Computed values

| Compound | Symmetry | System | Functional | Remark | Magnetic moment [Bohr magnetons per atom] | observed |
|---|---|---|---|---|---|---|
| MnCo2Sn | Fm-3m | +0.5% biaxial strain in the (111) plane | DFT-HSE06 | - | 1.54 | unstrained MnCo2Sn (Fm-3m): saturation moment per atom 1.235 μB (powder, 5 K, SQUID) |
| FePt3Ni3 | R3m | - | DFT-r2SCAN | - | 0.87 | - |
| cubic calcium chromium oxide CaCr7O12 | Im-3, #204 | - | DFT-PBEsol | - | 1.00 | - |
| Ru5Co2 | C2/m | spins parallel | DFT (LDA) | - | 0.38 | - |
| trigonal VNbS2Se2 | P-3m1, #164 | spins ferromagnetic | LDA (VWN) | - | 0.10 | - |
| trigonal sodium chromium selenide NaCrSe2 | P-3m1, #164 | at 4.5 GPa | optPBE-vdW | - | 0.75 | NaCrSe2 (R-3m) at ambient pressure: saturation moment per atom 0.75 μB (single crystal, in a saturating field, 2 K, SQUID magnetometry) |
| L12 GaFe3 | - | spins parallel | DFT (LDA) | - | 1.62 | - |
| rhombohedral LiNi5 intermetallic | R32, #155 | spins ferromagnetic | TM | - | 0.46 | - |
| orthorhombic Fe7Co intermetallic | Pmmm, #47 | - | DFT-HSE06 | - | 2.65 | - |
| trigonal Co2AuCu2In intermetallic | P3m1, #156 | at 8 GPa | r2SCAN-L | - | 0.36 | - |
| tetragonal manganese aluminum (MnAl) | P4/mmm, #123 | +3% uniaxial strain along [110], other dimensions held | PBEsol+SOC | - | 1.15 | - |
| Cs2BaIrO4 | I-4m2 | - | vdW-DF-C09 | not the ground state | 0.00 | - |
| tetragonal CrZn intermetallic | P4/nmm, #129 | spins up-down-up-down | DFT-HSE06 | - | 0.00 | - |
| Ce2CoRuSi2 | P-4m2 | - | DFT-PBEsol | - | 0.23 | - |
| cubic TiAu3 intermetallic | Pm-3m, #221 | - | r2SCAN+SOC | - | 0.49 | - |
| Co7Ni5 | Pmm2 | +3% uniaxial strain along [001] | DFT-HSE06 | - | 1.58 | - |